Computed values

At the r2SCAN+rVV10 level, C3H10Cl2N2Pt (Pbcm) shows a V/N of 10.1 Å^3/atom. When C3H10Cl2N2Pt (Pbcm) is measured, the volume is 10.96 Å³/atom (296 K, diffraction). At the r2SCAN level, Hf2Ti4C3P3 (C2/c) shows a density of states at the Fermi energy of 0.55 per eV per atom. According to r2SCAN+rVV10, Y2Se2S (C2/m) has a per-atom electron population of the occupied Y(4d) states of 1.8, a per-atom electron population of the occupied Se(4p) states of 4.7, a mean energy of the filled selenium 4p states measured from the valence band edge of -1.85 eV, a per-atom electron population of the occupied S(3p) states of 4.7 and a mean energy of the filled sulfur 3p states measured from the valence band edge of -1.41 eV. According to r2SCAN, FeHf8Te6 (Pmmn) has a V/N of 25.0 Å^3/atom.